Calculated properties

r2SCAN gives Ag2RbKCs2Sb2 (Pm) an average volume per atom of 40 Å³/atom. HSE12s predicts that NbNiSn (F-43m) has an average volume per atom of 17 Å³/atom. LDA gives L12 Ir3Nb an average volume per atom of 14 Å³/atom. In the lab, Ir3Nb (Pm-3m) shows a volume of 14.75 Å³/atom (diffraction). r2SCAN predicts that GaIn2As3 (P3m1) has an average volume per atom of 27 Å³/atom. r2SCAN+SOC gives CuMg2Sr (R3m) an average volume per atom of 27 Å³/atom. BEEF-vdW predicts that Pd2Hf (Fddd) has an average volume per atom of 17 Å³/atom. SOGGA predicts that CuAgLi (Imm2) has an average volume per atom of 14 Å³/atom. r2SCAN+D3(BJ) gives NOClF4 (I4cm) (at 3 GPa) an average volume per atom of 13 Å³/atom. HSE06 gives Al4Ir5Mo (P4/mmm) an average volume per atom of 14 Å³/atom. HSE06 predicts that Ga5N3As2 (R3m) has an average volume per atom of 15 Å³/atom. rVV10 predicts that VMoTe4 (P-6m2) has an average volume per atom of 27 Å³/atom. PBEsol predicts that Ba2In2O5 (barium indate) (C2/m) has an average volume per atom of 17 Å³/atom. When Ba2In2O5 (Ima2) is measured, the volume is 16.97 Å³/atom (diffraction). r2SCAN+D4 predicts that Sr2OPo (P4/nmm) has an average volume per atom of 28 Å³/atom. PET-MAD-S 1.6+D3(BJ) (machine-learned potential) gives AgKC2 (P4/mmm) an average volume per atom of 23 Å³/atom. MACE-MPA-0 (machine-learned potential) gives Ga3In2As3Sb2 (R3m) an average volume per atom of 29 Å³/atom. LDA predicts that Heusler InAg2Y has an average volume per atom of 20 Å³/atom. When InAg2Y (Fm-3m) is measured, the volume is 20.66 Å³/atom (diffraction).